DFT results

Calculations on a neutral platinum-on-aluminum antisite defect (next to 5 Al, 4 Ni and 4 Pt) in Co2PtNi2Al5 (P4mm) (simulation box of 40 atoms) with r2SCAN yield an average displacement of first-nearest-neighbor atoms away from the defect site of 0.061 Å and a largest atomic shift in the host crystal of 0.150 Å.

With SCAN+rVV10, we obtain for monoclinic ZnAs2 a theoretical direct band gap of 0.427 eV. In the lab, it shows a band gap of 0.9 eV (298 K).

Calculations on Fe4SiGe3 (R3) with PBEsol yield a net magnetization of 0.5 μB/atom.

With MS-B86bl, we obtain for HfZrS2Te2 (C2/m) a theoretical energy band gap of 0.0 eV.

With PBEsol, we obtain for monoclinic Y2O3 (C2/m) an atomic volume of 13 Å³ per atom. In experiments on Y2O3 (Ia-3), the volume is 14.81 Å³/atom (diffraction).

Calculations on a substitutional germanium impurity at the phosphorus site in BaNi2P2O8 (R-3) (1 out of 8) with BEEF-vdW (remark: not the ground state; doubtful: it includes the strain energy of another functional's geometry) yield an energy of substitution of 3.9 eV.

With LDA, we obtain for the (10-10) surface of BaRh2In (R-3m) (6.7 Å film) an E_vac − E_F of 3.1 eV.

Calculations on a substitutional niobium impurity at the zirconium site in ZrInSeS (R3m) (1 out of 7) with r2SCAN yield a D(E) averaged from about 0.4 eV below to about 0.4 eV above E_F of 0.411 states/eV per atom.

With mBEEF, we obtain for ErTiSi (P4/nmm) a D(E) averaged from about 0.2 eV below to about 0.2 eV above E_F of 2.011 states/eV per atom, a spin polarization around the Fermi energy of -81.58 % and a maximum local spin moment of 2.413 μB. As measured, it has an ordered moment of 8.4 μB (for Er, 2 K, neutron powder diffraction).

Calculations on TiSiSb (P4/nmm) with LDA yield a D(E) averaged from about 0.2 eV below to about 0.2 eV above E_F of 0.464 states/eV per atom.

Calculations on YZrAs (I4/mmm) with PET-OMAD-S (machine-learned potential) yield an elastic constant C44 of 57.29 GPa, a Voigt-Reuss-Hill Poisson ratio ν_VRH of 0.265, a polycrystalline longitudinal sound velocity of 4.874 km/s, a S-wave velocity of the polycrystalline material of 2.755 km/s and a θ_D^el of 328.4 K.

With HSE06, we obtain for TiAl3-type TaPd3 a D(E) averaged from about 0.4 eV below to about 0.4 eV above E_F of 0.276 states/eV per atom.

Calculations on a Cs2MnBr6(111) slab (Fm-3m) (d_slab = 12.2 Å) with BLYP yield a theoretical energy band gap of 0.8 eV.

With r2SCAN, we obtain for Cu2ReCo3Si3 (Amm2) a density of 9.290 g/cm3, an average nearest-neighbor distance of 2.348 Å, an a-axis length of 2.678 Å, a lattice parameter b of 11.53 Å, a cell parameter along the c axis of 6.650 Å and an average distance between Re and its 15 nearest neighbours of 2.743 Å.

With HSE06, we obtain for Nb2W2S5Se3 (P1) a D(E) averaged from about 0.4 eV below to about 0.4 eV above E_F of 0.283 states/eV per atom.

Calculations on Zn substituting for In (next to 2 As and 2 P) in In3Ga3PAs5 (Pm) (1 in 6) with PBEsol yield an energy of substitution of 0.4 eV.